Calculations on Sc2MoS (scandium molybdenum sulfide) (R-3m) with HSE06 (remark: doubtful: the cell is unstable against strain in DFT) yield an elastic constant C11 of 127.9 GPa, an elastic constant C12 of 127.0 GPa, an elastic constant C13 of 60.27 GPa, an elastic constant C33 of 203.8 GPa and an elastic constant C44 of 54.12 GPa.

Calculations on Cd2HgZnS4 (cadmium mercury zinc sulfide) (Pm) (biaxially strained by +3% in the (001) plane) with r2SCAN yield a hole eff. mass (directional harmonic avg.) of 0.355 m_0, a strain energy of 11.44 meV per atom and a mean in-plane stress (negative in compression) of 2.625 GPa.

Calculations on rhombohedral perovskite LaCuO3 with PBEsol yield a cell volume per atom of 11.3 Å³/atom. Measurements on it find a volume of 11.54 Å³/atom (diffraction).

Calculations on CCl4 (Fdd2) with DD-PBE0 yield a calculated energy band gap of 7.93 eV.

With r2SCAN, we obtain for Ba3SnTe3S (Cm) a calculated energy band gap of 1.47 eV.

Calculations on ordered Zr0.5Ti0.5Se2 (P2/m) (biaxially strained by -3% in the (001) plane) with LDA yield a calculated energy band gap of 0.00 eV.

Calculations on chalcopyrite CuGaTe2 (I-42d) (+1.5% uniaxial strain along [100]) with optB88-vdW yield an average electron effective mass of 0.04 m_0.

With r2SCAN, we obtain for AgCu2S2O10 (C2/m) (P = 7.5 GPa) a (V − V_0)/V_0 of -10.91 %.

Calculations on Hf3TiS6Se2 (C2/m) with TM yield a calculated minimum direct band gap of 0.257 eV.

With GW (G0W0 from PBE), we obtain for KScHfTiO6 (F-43m) a calculated energy band gap of 2.37 eV.

With r2SCAN, we obtain for V3Cr3Ge2 (vanadium chromium germanide) (R32) (+1.6% biaxial strain parallel to (0001), zero out-of-plane strain) a calculated energy band gap of 0.00 eV.

With PBEsol, we obtain for YFe4Cu3O12 (yttrium iron copper oxide) (Im-3) (noncoplanar tetrahedral spin state) a net magnetic moment μ of 0.00 μB per atom.

With HSE06, we obtain for Ga3Al2AsNP3 (C2221) (+1.5% biaxial strain in the (001) plane, other dimensions held) a calculated energy band gap of 1.82 eV.

Calculations on RbVN2 (rubidium vanadium nitride) (Fd-3m) (at the lattice parameters of CsVN2) with PBEsol yield an average nearest-neighbor distance ⟨d_NN⟩ of 2.205 Å and a Rb-site bond length averaged over the 20 nearest neighbours of 3.497 Å.

Calculations on LaAsO4 (I41/a) (at the lattice parameters of LaSbO4) with HSE06 (remark: doubtful) yield a hole eff. mass (directional harmonic avg.) of 2.628 m_0.

Calculations on HfTiGe2O8 (C2/m) (at the lattice parameters of HfSnGe2O8) with PBEsol yield a VRH shear modulus G of 110.4 GPa, a VRH-averaged elastic modulus E of 276.1 GPa, a Poisson's ratio (Voigt–Reuss–Hill average) of 0.251, a longitudinal acoustic velocity (polycrystalline average) of 7.220 km/s and a transverse elastic wave velocity in the polycrystal of 4.165 km/s.

Calculations on Pb2SnS3 (lead tin sulfide) (Immm) (relaxed from Immm) with PBEsol yield a unit-cell edge length a of 4.132 Å, a cell length b of 5.850 Å, a unit-cell edge length c of 12.41 Å, a density of 6.969 g/cm^3, an average nearest-neighbor distance ⟨d_NN⟩ of 2.900 Å and a shortest interatomic distance involving Pb of 2.926 Å.

With PET-OMat-S (machine-learned potential), we obtain for Ta8In (I4/mmm) (remark: doubtful: the cell is unstable against strain in DFT) a bulk modulus of 168 GPa.

With optB88-vdW, we obtain for CO2 (P42/mnm) (P = 1.5 GPa) an average electron effective mass of 0.82 m_0.

With SOGGA, we obtain for ThMn12-type LaFe12 an electronic density of states near the Fermi level (within about 0.4 eV) of 1.105 states/eV per atom, a spin polarization ratio near the Fermi energy of -20.46 % and a largest local magnetic moment (spin contribution) of 2.563 μB.

Calculations on TaPt3Se8 (tantalum platinum selenide) (C2/m) (under uniaxial strain of -1.6% in the [001] direction) with r2SCAN+D3(BJ) yield a largest Ta–ligand distance in the first coordination shell of 2.609 Å and a mean lateral strain ε_lat of 0.676 %.

Calculations on NbCoSe2 (niobium cobalt selenide) (P-4m2) (biaxially strained by +3.6% in the (001) plane) with rVV10 yield a calculated energy band gap of 0.00 eV.

Calculations on Ge2Bi2S5 (P3m1) (P3m1 ordering, 21% unlike pairs) with r2SCAN+rVV10 yield a ΔE_f of -0.29 eV per atom.

Calculations on TlPS3 (Immm) with r2SCAN yield a ΔE_f of -0.44 eV per atom.